DFT results

With GGA-PBE, we obtain for TiCo6Si6 (No. 191) a mean atomic volume of 11.7 A^3/atom. With GGA-PBEsol, we obtain for KYCdN2 (No. 115) a mean atomic volume of 21.9 A^3/atom. With PET-OMat-S (machine-learned potential), we obtain for Ti (Fm-3m) a mean atomic volume of 17.2 A^3/atom. When Ti (P63/mmc) is measured, the volume is 17.66 Å³/atom (diffraction). Calculations on NiCuAl2 (No. 123) with PET-MAD-S 1.6 (machine-learned potential) yield a mean atomic volume of 12.3 A^3/atom. With SevenNet-l3i5 (machine-learned potential), we obtain for Cs2CrFeCl6 (No. 12) a mean atomic volume of 28.3 A^3/atom. Calculations on cubic CsCdBr3 with PET-OMat-S (machine-learned potential) yield a mean atomic volume of 35.5 A^3/atom. Measurements on CsCdBr3 (Pm-3m) find a volume of 30.28 Å³/atom (diffraction). With PET-OMat-S (machine-learned potential), we obtain for rock-salt InAs a mean atomic volume of 23.8 A^3/atom. When InAs (F-43m) is measured, the volume is 27.79 Å³/atom (diffraction). Calculations on PtNiGe2 (No. 31) with GGA-PBE yield a mean atomic volume of 15.6 A^3/atom.